Simulation summary

AgCuAl2Te4 [I-4], P incorporated on the Te sublattice, substituted fraction x = 1/16 by r2SCAN -> a 6.130 angstrom, c-axis length 12.08 angstrom, mean dopant–neighbour distance over the 4 closest atoms 2.339 angstrom, ΔV_atom/V_atom -2.245 %
CaCoNiGe2 (100) surface [I-4m2], 5.9-Å-thick slab by optB88-vdW (remark: doubtful: it includes the strain energy of another functional's geometry) -> specific surface energy 1.52 J m⁻²
ZnInAsSe (11-20) surface [R3m], 16.7-Å-thick slab by r2SCAN+SOC (remark: doubtful: it includes the strain energy of another functional's geometry) -> specific surface energy 0.45 J m⁻²
CaRuGa2 (11-20) surface [R-3m], 4.2-Å-thick slab by r2SCAN -> mean distance to the closest neighbouring atom 2.565 angstrom, separation of the film's two opposite outermost atomic planes 2.666 angstrom, closest atom–atom distance 2.414 angstrom
ordered Hf0.8Zr0.2Se2 [C2/m], neutral Hf vacancy (site 2 of 2), 45-site supercell, all Δμ = 0 relative to the elemental phases by MACE-MPA-0+D3(BJ) (machine-learned potential) (remark: doubtful: the cell, or its vacuum, may be too small for this result) -> formation enthalpy 6.52 eV
vanadium metal [Im-3m] by TM -> electronic density of states near the Fermi level (within about 0.4 eV) 1.642 states/eV per atom
CaMgZn2Al [I-4m2] by PBEsol -> ΔHf -0.21 eV atom⁻¹
Ca3ScAu4 [P4/mmm] by r2SCAN -> V/N 22.4 Å³ per atom
K2PbGe2Se4 [C2/m] by r2SCAN -> electron effective mass 0.30 m_e
Fe2Ni7 [P-31m], (0001) surface, 12.0 Å film by HSE06 (remark: doubtful: the cells may be in different spin or electronic states, so their differences needn't come from the stated change) -> electronic density of states near the Fermi level (within about 0.2 eV) 0.312 states/eV per atom, spin polarisation near the Fermi level -27.64 %
Ba2Ir2SO3 [Pm] by vdW-DF-cx (remark: doubtful: the cell and its end members may not have kept one structure) -> BaIrO2–BaIrS2 mixing energy (Cmcm endmembers as reference) 75.70 meV per atom
RbKSr2I6 [R3], Se substituting for I (site 1 of 2), 1 in 18 by r2SCAN -> net spin magnetic moment per cell 1 μB, maximum local spin moment 0.755 μB
YAg6Al4 [P-6m2], In incorporated on the Ag sublattice (11-fold site), substituted fraction x = 1/18 by mBEEF (remark: doubtful: it includes the strain energy of another functional's geometry) -> substitution energy 0.35 eV
A15 V3Pd [Pm-3n] by HSE06 -> Voigt-Reuss-Hill Poisson ratio ν_VRH 0.312, polycrystalline longitudinal elastic wave velocity vl 6.634 km/s, transverse elastic wave velocity in the polycrystal 3.470 km/s, θD from elastic constants 485.8 K
BaNi4O8 [R-3m], B incorporated on the O sublattice (site 1 of 2), substituted fraction x = 1/16 by r2SCAN -> electronic density of states near the Fermi level (within about 0.4 eV) 0.172 states/eV per atom, spin polarisation near the Fermi level 61.46 %, net spin magnetic moment per cell 9 μB, maximum local spin moment 1.556 μB
Rb2MnCu2Te4, (110) slab, ~8 Å thick, indexed on the ordered crystal's axes, outermost Te replaced by Se by PBEsol -> net magnetization 0.33 μ_B/atom
Nb5Ru6Pt [Immm] by SevenNet-0 (machine-learned potential) -> bulk elastic modulus 217 GPa
MgBe2Se3 (010) surface [Cc], 11.5-Å-thick slab by TASK -> IP 6.14 eV
PuO [R-3m], neutral Pu interstitial, 28-atom cell by PBEsol -> maximum change in position of a host atom 1.048 angstrom
BeCuS2 [P-4m2] by r2SCAN -> D_calc 3.599 g/cm3, mean distance to the closest neighbouring atom 2.140 angstrom, average distance from Be to its 4 nearest neighbors 2.103 angstrom, average distance from Cu to its 4 nearest neighbors 2.252 angstrom
NaMnSi2O6 [C2/c], (110) surface, 12.6 Å film by MACE-MPA-0 (machine-learned potential) -> specific surface energy 0.60 J m⁻²
CoNi3 (10-10) surface [R-3m], 4.2-Å-thick slab by PBEsol -> work function Φ 4.89 eV
CaCu11Si [P-1], neutral Si-on-Cu antisite defect (next to 8 Cu and 2 Si), 26-atom supercell by r2SCAN -> mean outward displacement of first-shell atoms from the defect site -0.012 angstrom, maximum change in position of a host atom 0.077 angstrom
Ba6O5F (010) surface [C2/m], 17.4-Å-thick slab by vdW-DF3-opt2 (remark: doubtful: it includes the strain energy of another functional's geometry) -> specific surface energy 1.00 J m⁻²
Ba2Nb5O9 [P4/mmm], Pb incorporated on the Nb sublattice (5-fold site), substituted fraction x = 1/10 by r2SCAN -> substitution energy 5.28 eV
ordered SrAg2In1.5Al0.5 [P-4m2], neutral Al-on-Ag antisite defect (site 3 of 3), 30-atom supercell by PBEsol -> electronic density of states near the Fermi level (within about 0.4 eV) 0.486 states/eV per atom
potassium dititanate [C2/m] by PBEsol -> ΔHf -2.74 eV atom⁻¹
CaPd4Ge2 [P42/mnm], Li incorporated on the Pd sublattice, substituted fraction x = 1/16 by MS0 -> electronic density of states near the Fermi level (within about 0.4 eV) 0.438 states/eV per atom
MgPt5P [P4/mmm], Pb substituting for Mg, 1 in 4 by r2SCAN -> a 3.933 angstrom, c-axis length 7.005 angstrom, mean dopant–neighbour distance over the 12 closest atoms 2.873 angstrom, ΔV_atom/V_atom 1.876 %
CuNiIrS4 [Imma], Nb incorporated on the Ir sublattice, substituted fraction x = 1/4 by r2SCAN+SOC -> electronic density of states near the Fermi level (within about 0.4 eV) 0.394 states/eV per atom
CuFeSb [R-3m], Li substituting for Cu (6-fold site), 1 in 8 by PBEsol -> electronic density of states near the Fermi level (within about 0.4 eV) 0.753 states/eV per atom, spin polarisation near the Fermi level -41.08 %, net spin magnetic moment per cell 13.91 μB, maximum local spin moment 1.905 μB
lithium fluorosulfate [C2/m] by r2SCAN+rVV10 -> a 8.435 angstrom, unit cell dimension b 7.459 angstrom, c-axis length 4.649 angstrom [experiment: a = 8.54, b = 7.62, c = 4.98 Å (crystal structure determination, on the paper's own axes)]